Computed values

alpha-NiMoO$_4$, (100)-plane biaxial strain: +1.6% / PBEsol+SOC / highest spin magnetic moment among all atomic sites: 1.532 Bohr magnetons / magnitude of the largest atomic orbital magnetic moment: 0.157 Bohr magnetons [experiment: unstrained NiMoO4 (C2/m): ordered moment = 1.62 μB (for Ni, 1.5 K, neutron powder diffraction)]
PbMn4Se2Te3 (I-4m2), on the lattice of PbCd4Se2Te3 / HSE06 / highest spin magnetic moment among all atomic sites: 4.582 Bohr magnetons
Na$_2$IrF$_6$ (P$\bar{3}$1m, No. 162), (0001)-plane biaxial strain: +1% / mBEEF / highest spin magnetic moment among all atomic sites: 0.769 Bohr magnetons
BiTl$_2$FeO$_6$ (P1, No. 1), 120° spin spiral / PBEsol / highest spin magnetic moment among all atomic sites: 3.596 Bohr magnetons / relative energy ΔE (FM start = 0): -58.21 meV per Fe atom